Simulation summary

PET-OMat-S (machine-learned potential) gives Sn2Si2CGe3 (Amm2) a cell volume per atom of 22.1 Å³ per atom.
PET-OMat-S (machine-learned potential) predicts that ordered NbW0.5Mo0.5 (P2/m, monoclinic) has a cell volume per atom of 17.0 Å³ per atom.
MACE-MPA-0 (machine-learned potential) predicts that Re3Pd5 (Pmm2, orthorhombic) has a cell volume per atom of 15.0 Å³ per atom.
r2SCAN predicts that SnTeO5 (Pnma, orthorhombic) has a cell volume per atom of 18.0 Å³ per atom.
revPBE+U predicts that tetragonal perovskite barium titanate has a cell volume per atom of 13.8 Å³ per atom. Measurements on it find a volume of 12.86 Å³/atom (diffraction).
PET-OMat-S (machine-learned potential) gives LiTiZr2 (Pmm2, orthorhombic) (under an applied pressure of 6 GPa) a cell volume per atom of 18.8 Å³ per atom.
PBEsol gives lead zirconate (Amm2, orthorhombic) (+1.5% equibiaxial strain in (100)) a cell volume per atom of 14.7 Å³ per atom. When unstrained PbZrO3 (Amm2) is measured, the volume is 14.36 Å³/atom (diffraction).
PBE+D3(BJ) gives Be2SbI (P3m1, trigonal) a cell volume per atom of 24.1 Å³ per atom.
r2SCAN predicts that indium(I) iodide (Cmcm, orthorhombic) has a cell volume per atom of 37.9 Å³ per atom. When it is measured, the volume is 37.35 Å³/atom (diffraction).
PET-OMat-S (machine-learned potential) predicts that strontium bromide iodide (P4/nmm, tetragonal) (under an applied pressure of 1 GPa) has a cell volume per atom of 37.7 Å³ per atom.
LDA predicts that 2H-tungsten diselenide (P63/mmc, hexagonal) (under an applied pressure of 6 GPa) has a cell volume per atom of 18.2 Å³ per atom. Experimentally, WSe2 (P63/mmc) at ambient pressure has a volume of 20.26 Å³/atom (diffraction).
PBE gives Er3Ni3Sb4 (I-43d, cubic) a cell volume per atom of 21.0 Å³ per atom.